{"compound": "Sc4AlN5", "space_group": "Immm", "method": "OFR2", "formation energy [eV per atom]": -1.95}
{"compound": "MgMn3STe3", "space_group": "Amm2", "method": "PET-OMat-S (machine-learned potential)", "remark": "not the ground state", "shear modulus (Hill average) [GPa]": 12.90, "Young's modulus (Hill average) [GPa]": 35.00, "Poisson's ratio (Hill average)": 0.356, "longitudinal speed of sound in a polycrystal [km/s]": 3.717, "transverse speed of sound in a polycrystal [km/s]": 1.756, "elastic Debye temperature [K]": 189.4}
{"compound": "SnSi4Ge2C", "space_group": "Cm", "system": "-4.5% biaxial strain in the (001) plane", "method": "r2SCAN meta-GGA", "mean in-plane stress, positive in tension [GPa]": -7.624}
{"compound": "D03 Fe3Al", "method": "r2SCAN+SOC", "density of states within about 0.2 eV of the Fermi level [states/eV per atom]": 0.931, "largest spin moment on one atom [μB]": 2.627, "largest orbital moment on one atom, in size [μB]": 0.075, "experiment": "ordered moment = 2.18 μB (for Fe)"}
{"compound": "LaOH", "space_group": "F-43m", "method": "SG4", "static dielectric constant": 17.7}
{"compound": "Hf2TiGeC4", "space_group": "P3m1", "method": "DFT (PBEsol)", "bulk modulus [GPa]": 160}
{"compound": "Cs2SiH6", "space_group": "Fm-3m", "method": "DFT (PBEsol)", "static dielectric constant": 6.4}
{"compound": "Zn2STe", "space_group": "P3m1", "method": "PET-OMat-S (machine-learned potential)", "remark": "without LO-TO splitting", "highest zone-center phonon [cm⁻¹]": 309}
{"compound": "Mg2Bi2O7", "space_group": "C2/m", "method": "DFT (PBEsol)", "lowest optical phonon at the zone centre (negative if imaginary) [cm⁻¹]": -122.9}
{"compound": "scandium indium nitride (ScInN2)", "space_group": "P4/nmm", "system": "+0.75% biaxial strain in the (001) plane", "method": "HSE06 hybrid DFT", "theoretical smallest direct gap [eV]": 1.728}
{"compound": "D022 NbPd3", "system": "-1% biaxial strain in the (110) plane", "method": "r2SCAN meta-GGA", "volume [Å³ per atom]": 15.1, "experiment": "unstrained NbPd3 (I4/mmm): volume = 14.90 Å³/atom (diffraction)"}
{"compound": "Na2SnGeCl6", "space_group": "R3", "method": "HSE06 hybrid DFT", "elastic Debye temperature [K]": 127.9}
{"compound": "TiMo3S6Te2", "space_group": "P3m1", "method": "rVV10", "remark": "without LO-TO splitting", "highest zone-center phonon [cm⁻¹]": 412}
{"compound": "barium lanthanum palladium phosphide (BaLaPd2P2)", "space_group": "P-3m1", "system": "at 3 GPa", "method": "HSE06 hybrid DFT", "density of states within about 0.2 eV of the Fermi level [states/eV per atom]": 0.208}
{"compound": "tin platinum oxide (SnPt3O8)", "space_group": "C2/m", "method": "PET-OMAD-S (machine-learned potential)", "shear modulus (Hill average) [GPa]": 89.69, "Young's modulus (Hill average) [GPa]": 234.3, "highest zone-centre vibration of the computed cell [cm⁻¹]": 747.0, "energy of mixing from PtO2 and SnO2 in the Pnnm structure [meV/atom]": 26.86, "Poisson's ratio (Hill average)": 0.306, "longitudinal speed of sound in a polycrystal [km/s]": 5.538}
{"compound": "barium copper sulfide (Ba2Cu3S5)", "space_group": "Cmmm", "method": "HSE06 hybrid DFT", "density of states within about 0.2 eV of the Fermi level [states/eV per atom]": 0.234}